Simulation summary

EuNi₂In₂ (C2/m) / DFT-r2SCAN / V/N 20 Å³/atom
In4BP5 (I-4m2) / AM05 / V/N 23 Å³/atom
KGaGeO4 (I-4), -1% uniaxial strain along [110] / DFT-r2SCAN / V/N 16 Å³/atom
Ti2Co3NiSiGe3 (P1), +1% uniaxial strain along [100] / MACE-MPA-0 (machine-learned potential) / V/N 14 Å³/atom
InGa₂Se₄ (P4̄2m), biaxial ε∥ = +2.4%, (100) plane / DFT-r2SCAN / V/N 28 Å³/atom
GaAl2PAs2 (Imm2), -1% biaxial strain in the (100) plane / DFT-PBEsol / V/N 22 Å³/atom
Na2Li4UO6 (P-3m1) / DFT-r2SCAN / V/N 13 Å³/atom
HgMgS2 (R3m) / PET-OMat-S (machine-learned potential) / V/N 25 Å³/atom
C54 TiGe2 (Fddd), +2% uniaxial strain along [100] / DFT-r2SCAN / V/N 16 Å³/atom; vs experiment: unstrained TiGe2 (Fddd): volume = 15.97 Å³/atom (diffraction)
rhenium ditelluride (P6̄m2) / rev-vdW-DF2 / V/N 26 Å³/atom
Co₃Al (P4/mmm) / DFT-PBEsol / V/N 11 Å³/atom
WNi₃ (P6₃/mmc), biaxial ε∥ = +2.4%, (112̄0) plane / PET-OMat-S (machine-learned potential) / V/N 12 Å³/atom
Ag₄Fe₂Sn₂Se₇S (Pm) / CHGNet 0.3.0 (machine-learned potential) / V/N 26 Å³/atom
Y₆AlN₇ (I4/mmm) / PET-OMat-S (machine-learned potential) / V/N 14 Å³/atom
C5H2BrI2N (P21/c) / DFT (LDA) / V/N 17 Å³/atom; vs experiment: volume = 18.93 Å³/atom (299 K, diffraction)
Fe₂PtNi₃ (P4/mmm), biaxial ε∥ = -2.4%, (001) plane / DFT-PBEsol / V/N 11 Å³/atom
tin selenide (I4/mmm) / DFT-PBEsol / V/N 28 Å³/atom; vs experiment: SnSe (Fm-3m): volume = 27.27 Å³/atom (diffraction)
Sr₂HfSnO₆ (C2/m) / DFT-r2SCAN / V/N 13 Å³/atom
magnesium thioaluminate (R3̄m) / r2SCAN+D3(BJ) / V/N 20 Å³/atom; vs experiment: MgAl2S4 (Pnma): volume = 19.10 Å³/atom (diffraction)
Tl₂BaCd₂Se₄ (C2/m) / DFT-PBEsol / V/N 30 Å³/atom
SrMnBi₂ (I4̄m2), at 3 GPa / DFT-HSE06 / V/N 29 Å³/atom; vs experiment: SrMnBi2 (I4/mmm) at ambient pressure: volume = 30.32 Å³/atom (diffraction)
Hf₂Co₃NiSi₄ (C222) / SevenNet-l3i5 (machine-learned potential) / V/N 13 Å³/atom
Nb₂Pt₅Al (Pmmm) / DFT-r2SCAN / V/N 16 Å³/atom
In₂B₆N₅P₃ (P3m1) / MACE-MPA-0 (machine-learned potential) / V/N 10 Å³/atom
SnGe (Amm2), -0.5% [100] uniaxial strain / DFT (LDA) / V/N 22 Å³/atom
hcp Ru (P63/mmc) / DFT (LDA) / V/N 13 Å³/atom; vs experiment: volume = 13.55 Å³/atom (diffraction)
Ti₂Fe₃Al (P4/mmm) / DFT-PBEsol / V/N 12 Å³/atom
Co₄PtNi₄ (I4/mmm), +2.4% [100] uniaxial strain / SevenNet-l3i5 (machine-learned potential) / V/N 12 Å³/atom
Cu2HgSiS4 (I-42m), at 8 GPa / DFT-r2SCAN / V/N 18 Å³/atom
LiZn2SbSe4 (I-42m) / r2SCANh / V/N 26 Å³/atom
B11 TiCu / EAM (force field) / V/N 15 Å³/atom; vs experiment: volume = 14.22 Å³/atom (diffraction)
TiRuIr2 (P4/mmm) / SCAN / V/N 14 Å³/atom